Computed values

We ran PBEsol on Cu2Na in Fd-3m, no. 227 and found that its bulk modulus is 71 GPa.
When BSi2P in I-42d, no. 122 (at 8 GPa) is calculated with AM05 (remark: doubtful: the gap is so narrow that the bands may be crossed or inverted), the calculated smallest direct gap is 0.117 eV.
When WMnMoAl in F-43m is calculated with PBEsol, the volume is 14 Å³ per atom.
We ran PBEsol on Pd2YbSi2 in I4/mmm, no. 139 (on the lattice of YbNi2Si2) (remark: without LO-TO splitting) and found that its highest zone-center phonon frequency is 568 cm⁻¹.
When HfZrO4 in Pmmn (+0.75% shear strain between [010] and [100]) is calculated with HSEsol, the calculated smallest direct gap is 5.808 eV.
We ran PBEsol on SnIn2Ag2Sb in P-4m2, no. 115 and found that its lowest optical phonon at the zone centre (negative if imaginary) is 39.55 cm⁻¹.
When BiTi2 in I4/mmm, no. 139 (+1% biaxial strain in the (100) plane) is calculated with PET-OMat-S (machine-learned potential) (remark: without LO-TO splitting), the highest zone-center phonon frequency is 250 cm⁻¹.
We ran HSE06 on Al3InP2Sb2 in P-4m2, no. 115 and found that its calculated smallest direct gap is 1.734 eV, its hole mass (harmonic mean over directions) is 0.234 m_e, its shear modulus (Hill average) is 36.95 GPa, its Young's modulus (Hill average) is 93.46 GPa, its elastic constant C11 is 123.2 GPa and its elastic constant C12 is 27.01 GPa.
When Zn2CuPd3 in P4/mmm, no. 123 is calculated with HSE06 (remark: without LO-TO splitting), the highest zone-center phonon frequency is 203 cm⁻¹.
When AuAsTe4 in C2/m, no. 12 (-1.5% uniaxial strain along [100]) is calculated with HSE06, the volume is 26 Å³ per atom.
When CuIrMo3Ti3 in R3, no. 146 is calculated with r2SCAN+SOC, the volume is 15 Å³ per atom.
When ZnTe in R3m, no. 160 is calculated with Stillinger-Weber (force field), the volume is 28 Å³ per atom. When ZnTe (F-43m) is measured, the volume is 28.08 Å³/atom (diffraction).
We ran PBEsol on PdRuV6 in Pm-3, no. 200 and found that its lowest optical phonon at the zone centre (negative if imaginary) is 148.7 cm⁻¹, its electron-phonon coupling constant λ is 0.290 and its electrons' mean free path at 300 K is 4.896 nm.
We ran PBEsol on ZnMg3S4 in P-43m, no. 215 and found that its volume is 22 Å³ per atom.
We ran optPBE-vdW on AlKPH in P6_3mc, no. 186 (remark: without LO-TO splitting) and found that its highest zone-center phonon frequency is 1638 cm⁻¹.
We ran PBEsol on CdCu2GeTeSSe2 in Cm, no. 8 and found that its formation energy is -0.3 eV per atom.
When GaBNP in Pmc2_1, no. 26 is calculated with PET-OMAD-S (machine-learned potential), the shear modulus (Hill average) is 97.85 GPa, the Young's modulus (Hill average) is 244.4 GPa, the Poisson's ratio (Hill average) is 0.249, the Vickers hardness (empirical estimate) is 14.78 GPa, the longitudinal speed of sound in a polycrystal is 8.093 km/s and the transverse speed of sound in a polycrystal is 4.679 km/s.
We ran r2SCAN on CdAs2 in Pna2_1, no. 33 and found that its volume is 27 Å³ per atom.
We ran MVS on Ga7NP3Bi3 in R3m, no. 160 and found that its density of states within about 0.4 eV of the Fermi level is 0.151 states/eV per atom.
We ran HSE06 on CuIr2Ta in I4/mmm, no. 139 (remark: doubtful: it includes the strain energy of another functional's geometry) and found that its formation energy is -0.6 eV per atom.
We ran PET-OMat-S (machine-learned potential) on Ti2BN in Cmcm, no. 63 and found that its volume is 10 Å³ per atom.
When MnFeB2 in Amm2 (+4.5% biaxial strain in the (001) plane, other dimensions held) is calculated with PBEsol, the net magnetic moment is 0.8 μB per atom. When unstrained MnFeB2 (alloy, Pnma) is measured, the saturation moment per atom is 0.6816 μB (magnetometry).
We ran PBEsol on Ni2FeS4 in C2/m, no. 12 (on the lattice of FeNi2Se4) (remark: doubtful: it relaxed to a cell whose proportions differ from the given one's by over 8%) and found that its lowest optical phonon at the zone centre (negative if imaginary) is 63.95 cm⁻¹.
When AlScO3 in P2_1/m, no. 11 (+3% biaxial strain in the (100) plane) is calculated with PBEsol, the lowest optical phonon at the zone centre (negative if imaginary) is 124.0 cm⁻¹, the mean electronic relative permittivity is 3.594 and the long-wavelength refractive index (mean over directions) is 1.896.
When Sn2PbZnP3Sb in P1, no. 1 (+1% biaxial strain in the (100) plane) is calculated with PET-OMAD-S (machine-learned potential), the lowest optical phonon at the zone centre (negative if imaginary) is 46.59 cm⁻¹.
We ran HSE06+D3(BJ) on SnHfSe2Te2 in P-3m1, no. 164 (-3.6% uniaxial strain along [0001]) and found that its density of states within about 0.2 eV of the Fermi level is 0.124 states/eV per atom.
We ran LDA on YScCS in P-3m1 and found that its density of states within about 0.2 eV of the Fermi level is 0.084 states/eV per atom.
When NbNaO3 in P4mm, no. 99 is calculated with M06-SX, the onset of strong absorption (10 per μm) is 4.789 eV, the reflectance at 589 nm is 12.27 %, the refractive index at 589 nm is 2.078, the extinction coefficient at 589 nm is 0.000, the refractive index at 193 nm is 2.906 and the extinction coefficient at 193 nm is 1.040.
We ran SevenNet-0 (machine-learned potential) on AlGa3P2Sb2 in R3m, no. 160 (on the lattice of Ga3AlAs2Sb2) and found that its lowest optical phonon at the zone centre (negative if imaginary) is 41.14 cm⁻¹.
We ran HSE06 on TiWTa2 in Fm-3m, no. 225 (remark: without LO-TO splitting) and found that its highest zone-center phonon frequency is 216 cm⁻¹.
When V3Ta2 in Fmmm, no. 69 is calculated with r2SCAN, the density is 11.20 g/cm³, the mean distance to the nearest neighbour is 2.555 Å, the lattice constant a is 3.173 Å, the lattice constant b is 4.544 Å, the lattice constant c is 21.17 Å and the mean distance from the V site to its 8 nearest neighbours is 2.655 Å.
We ran HSE06 on InCd2AgS4 in I-42m, no. 121 (-3% biaxial strain in the (001) plane) and found that its calculated smallest direct gap is 1.777 eV, its energy relative to the unstrained cell is 7.301 meV/atom and its mean in-plane stress, positive in tension is -1.579 GPa.